Computed values

Formula	Symmetry	System	Method	Remark	Result	measured
rock-salt strontium oxide	-	-	vdW-DF-cx	-	net magnetic moment μ 0.00 μB per atom	-
InGa3N4	Cm	Ag on In's site	r2SCAN, against HSE06's band edges	-	donor transition level below the conduction band minimum 1.63 eV; acceptor energy level EA measured from the top of the valence band 1.31 eV; energy separation between the deepest defect level and the nearest band edge 0.87 eV	-
Cu8In7VSe8S8	C2	(11-1) surface	r²SCAN	-	surface energy σ 0.51 J m-2	-
Cu5Pt2Mn	Pbam, #55	-	r²SCAN	-	formation enthalpy -0.25 eV/atom	-
MnPaSi2	Cmcm, #63	(0 6 1) slab	r2SCAN+rVV10	-	WF 3.87 eV	-
Na2ZrNbSi2O12P	Cc, #9	-	r²SCAN	-	ρ_calc 3.28 g/cc; energy above the convex hull of competing phases 41 meV atom⁻¹; atomization energy per atom 6.10 eV/atom	-
InMgLi	P3m1, #156	-	r²SCAN	-	calculated Eg 0.00 eV	-
Al9Sb8N	P1	-	r²SCAN	-	ρ_calc 4.23 g/cc; energy above the convex hull of competing phases 151 meV atom⁻¹; atomization energy per atom 3.46 eV/atom	-
AlZn	R-3m, #166	-	r2SCAN+D4	-	formation enthalpy 0.02 eV/atom	-
CoMgSi2	Cmcm, #63	-	r²SCAN	-	formation enthalpy -0.29 eV/atom	-
columbite magnesium niobate	-	gap: HSE06, wavelength: 589, thickness: 500	an independent-particle absorption spectrum (r2SCAN, shifted to HSE06's gap)	-	calculated absorption onset relative to the band gap 0.06 eV; index of refraction at 589 nm 2.18; birefringence at a wavelength of 589 nm 0.111	-
Bi2TlCs3	Ibam, #72	(0 1 0) slab	r2SCAN+rVV10	-	ionization potential 2.55 eV	-
NbCaO4	P-1, #2	point defect Zr_Nb	r2SCAN, against HSE06's band edges	-	energy separation between the deepest defect level and the nearest band edge 1.48 eV; acceptor energy level EA measured from the top of the valence band 1.48 eV	-
Lu3SbO7	Cmcm	(110) surface	r²SCAN	-	surface energy σ 1.40 J m-2	-
RbCu2I3	Pnma	-	r²SCAN	-	atomic volume 34.6 Å^3/atom	-
Al2CuLiTe4	I-4, #82	(1 0 0) slab	r²SCAN	-	surface energy σ 0.47 J m-2	-
Ag2HgSnTeSe3	P1	-	HSE06	-	calculated smallest direct band-gap energy Eg,dir 0.79 eV; calculated SOC-corrected band gap 0.68 eV	-
scandium difluoride	Fm-3m, #225	no spin	r²SCAN	-	ρ_calc 3.88 g/cc; atomization energy per atom 5.40 eV/atom; DOS at the Fermi level 1.206 per eV per atom	-
In3AgSr2	Cm, #8	-	r²SCAN	-	net magnetic moment μ 0.00 μB per atom	-
Rh7W	C2/m, #12	-	r²SCAN	-	ρ_calc 13.46 g/cc; energy above the convex hull of competing phases 56 meV atom⁻¹; atomization energy per atom 5.86 eV/atom; DOS at the Fermi level 1.32 per eV per atom	-
Hf2CuSi4	Cmcm	(151) surface	GGA-PBEsol	-	surface energy σ 1.99 J m-2	-
Cd2Si2As3P	C2, #5	(2 1 0) slab	r2SCAN+rVV10	-	surface energy σ 0.84 J m-2	-
WZnB4C16N16	P-3m1, #164	(0001) slab	r2SCAN+rVV10	-	surface energy σ 0.23 J m-2	-
Ba3Sn2	P43212	-	r2SCAN+rVV10	-	atomic volume 39.3 Å^3/atom	-
TiMoAl6	P4/mmm	interstitial Br	r²SCAN	with the framework broken	binding energy (BE) of one additional Br atom -6.39 eV	-
Ru2ThGe2	I4/mmm, #139	-	r²SCAN	-	formation enthalpy -0.74 eV/atom	-
Cu3BiTe3	R-3, #148	-	r2SCAN+rVV10	-	ρ_calc 7.56 g/cc; energy above the convex hull of competing phases 88 meV atom⁻¹; atomization energy per atom 3.26 eV/atom	-
Ta16Al7SbO48	Fmmm, #69	-	r²SCAN	-	calculated Eg 0.26 eV	-
copper(I) dicyanamide	Cmcm, #63	-	r2SCAN+rVV10, harmonic	-	lowest Γ-point optical phonon frequency (r2SCAN, negative if imaginary) 14 1/cm; largest vibrational wavenumber at the Brillouin-zone centre (r2SCAN, LO shift omitted) 2397 1/cm; lowest wavenumber of the cell-doubling phonons calculated with r2SCAN (negative if imaginary) 6 1/cm; r2SCAN most negative phonon frequency (0 if no imaginary modes) 0 1/cm; highest r2SCAN phonon frequency 2397 1/cm; average phonon frequency (r2SCAN) 613 1/cm	highest zone-centre phonon 2294 cm⁻¹ (powder, Raman and infrared spectroscopy)
fcc zirconium	-	(1 1 0) slab	r²SCAN	-	WF 3.17 eV	Zr (P63/mmc): work function 4 eV
ZnMg4S5	I-4, #82	(1 2 0) slab	r²SCAN	-	ionization potential 6.54 eV	-
HfSi26C27	F-43m, #216	(1 1 0) slab	r²SCAN	-	surface energy σ 3.01 J m-2	-